PET-OMAD-S (machine-learned potential) gives Mg2SSe (Pmn2_1, no. 31) a cell volume per atom of 24.3 Å³ per atom.
HSE06@PBE gives ZrHfSe4 (P-3m1, no. 164) (biaxial ε_∥ = +0.75%, (0001) plane) a computed minimum direct band gap of 1.942 eV.
PET-OMAD-S (machine-learned potential) predicts that In2PSb (P-4m2) (P-4m2 order with 50% unlike pairs) has a K_0 of 51 GPa.
LDA predicts that 4H-Ge (P63/mmc) (remark: without LO-TO splitting) has a highest phonon wavenumber at q = 0 (without LO–TO splitting) of 295 cm⁻¹. When Ge (diamond type, Fd-3m) is measured, the highest zone-centre phonon is 301 cm⁻¹ (Raman scattering).
HSE06@PBE predicts that Mg4STe3 (P-4m2) has a computed electronic band gap of 2.84 eV.
r2SCAN+rVV10 gives MoSnTe4 (P3m1, no. 156) an a-axis length of 3.858 angstrom, a c lattice constant of 13.66 angstrom, a ρ of 6.839 g cm⁻³ and an average nearest-neighbor distance of 2.841 angstrom.
MACE-MPA-0 (machine-learned potential) gives CoNiGeSi (P21/m) a cell volume per atom of 12.6 Å³ per atom.
PBE gives a sheet of TaS2 (+1% biaxial strain in its plane) a mean density of states in a window of roughly ±0.2 eV centred on E_F of 0.540 states/eV per atom, an E_strained − E_unstrained of 2.238 meV per atom and an avg. in-plane σ_2D (tension > 0) of 1.114 N/m.
PW91 gives AlGa2InO6 (Cm, no. 8) (under an applied pressure of 6 GPa) (remark: doubtful) a harmonic mean of the directional hole effective masses of 1.619 m₀.
PET-OMAD-S+D3(BJ) (machine-learned potential) gives trigonal Se (-4.5% strain applied along the [1-100] axis) a cell volume per atom of 22.0 Å³ per atom. Experiment gives unstrained Se (P3121) a volume of 26.10 Å³/atom (diffraction).
LDA gives ZrSiC2 (P6_3mc, no. 186) (biaxial ε_∥ = +1.5%, (0001) plane) a harmonic mean of the directional hole effective masses of 0.858 m₀.
PBEsol gives GaIn2BAs4 (I-4, no. 82) (biaxial ε_∥ = +1%, (100) plane) a harmonic mean of the directional hole effective masses of 0.063 m₀, an E_strained − E_unstrained of 1.434 meV per atom and a mean in-plane stress (negative in compression) of 1.115 GPa.